Formula  Space group  Case  Theory  Result  measured
CsYZnSe3  Cmcm  -  DFT-r2SCAN  volume 30.5 Å3/atom  volume 29.82 Å³/atom (153 K, diffraction)
CaNi₂SiP₂  I4/mmm, #139  -  DFT-r2SCAN  net magnetic moment μ 0.00 μ_B/atom  -
CsMnTe₂  I4̄m2, #119  -  r²SCAN+rVV10  maximum magnetic moment on an individual atom 4.15 Bohr magnetons; magnetisation μ_0M 0.32 T; Fermi-level spin polarization magnitude 100 %; ferromagnetic stabilization energy relative to the lowest competing magnetic order 21 meV per magnetic atom  -
CoPO₄·H₂O  C2/c, #15  -  r²SCAN+U  volume 9.5 Å3/atom  -
Pa₂Mo₂O₁₁  P1̄, #2  -  DFT-r2SCAN  net magnetic moment μ 0.00 μ_B/atom  -
TiNiAl  P6₃/mmc, #194  -  DFT-r2SCAN  volume 13.9 Å3/atom  -
Ba₂TiVO₆  P4/mmm, #123  -  DFT-r2SCAN  volume 12.5 Å3/atom  -
Na3Pt13B2  P6/mmm  -  DFT-r2SCAN  density ρ 14.60 g/cm3; decomposition energy ΔE_d (compound minus competing phases) 80 meV/atom; E_coh 5.24 eV atom⁻¹; N(E_F) 0.49 per eV per atom  -
VNBr₂  C2/m, #12  orbitals: Br N V  r²SCAN+rVV10  V d-projected weight of the highest occupied states in a free-standing layer 82 %; Br s-projected share of the lowest unoccupied states of the isolated monolayer 0.0 %; proportion of bromine p states at the bottom of the conduction band of a free-standing single layer 3 %; N s-projected share of the lowest unoccupied states of the isolated monolayer 0.0 %; proportion of nitrogen p states at the bottom of the conduction band of a free-standing single layer 42 %; V s-projected share of the lowest unoccupied states of the isolated monolayer 0.0 %  -
LuCu₂Si₂  I4/mmm, #139  -  DFT-r2SCAN  volume 15.0 Å3/atom  -
Cs4Fe4O7F2  P321  -  DFT-r2SCAN  calculated energy gap 2.72 eV  -
U₄TiC₃  R3̄m, #166  -  DFT-r2SCAN  ΔH_f -0.35 eV atom⁻¹  -
rock-salt CdS  -  -  an optimally tuned hybrid (PBE-based, with a spin-orbit correction)  calculated E_g,dir − E_g,fund (OT hybrid functional) 1.74 eV  -
SbF₃  P4₂/mnm, #136  -  r²SCAN+D4  calculated energy gap 5.50 eV  SbF3 (Ama2): optical gap 4.3 eV (UV-vis-NIR absorption edge)
TlHgS2  I222  -  optB88-vdW  density ρ 6.93 g/cm3  TlHgS2 (phase not stated): density 6.34 g/cm³ (X-ray density)
Cs2TiVBr6  P-3m1  -  r²SCAN+U  volume 33.3 Å3/atom  -